First-principles data

compound; symmetry; case; functional; remark; result; experimental value
ZnS; -; nanosheet; HSE; -; calculated min. direct gap 3.833 eV; -
AlCoAg; I4mm; -; GGA-PBE; -; volume per atom 14.1 Å³/atom; -
WMoSe4; P-6m2; -1.6% biaxial strain in the (0001) plane; GFN1-xTB (tight binding); -; CBM effective mass 0.67 m_0; -
RuNiGeSi; P4mm; -; GGA-PBE; doubtful: it includes the strain energy of another functional's geometry; ΔE_f -0.27 eV/atom; -
HfIrSi; P-62m; -; PET-OMat-S (machine-learned potential); -; "second-order elastic constant C44 103.8 GPa; VRH Poisson's ratio 0.289; longitudinal wave velocity of the polycrystalline aggregate 4.986 km/s; shear sound speed (polycrystalline) 2.716 km/s; Debye characteristic temperature from elastic data 359.1 K"; HfIrSi (Pnma): Debye temperature = 325 K (polycrystal, calorimetric, T³ term of the normal-state heat capacity below 5 K)
IrTaTe₄; Pmn2₁; (001) in-plane biaxial strain of +1%; r2SCAN+D3(BJ); -; "maximum first-shell bond length around tellurium 2.941 Å; lattice strain perpendicular to the (001) planes -1.938 %"; -
InB4N5; R3m; -; GGA-PBEsol; -; ΔE_f -0.62 eV/atom; -
PtNiGe2; P21/c; -3.6% uniaxial strain along [001]; r²SCAN; doubtful; strain energy per atom 10.32 meV atom⁻¹; -
ordered Mg₀.₅Cd₀.₅Al₀.₅Ga₁.₅O₄; R3m; -; PBE0@PBE; -; calculated E_g 4.90 eV; -
WSeTe; P-6m2; +2% biaxial strain in the (0001) plane; PBE+D3(BJ); -; volume per atom 22.7 Å³/atom; -
ordered Sn₀.₅GeSi₁.₅N₄; Pm; uniaxial [010] strain of -1%; GGA-PBE; -; "strain energy per atom 1.488 meV atom⁻¹; uniaxial tensile stress (negative in compression) -3.787 GPa"; -
PtSi; Pm-3m; -; PET-OMat-S (machine-learned potential); -; total energy with respect to the Pnma structure 453.4 meV atom⁻¹; -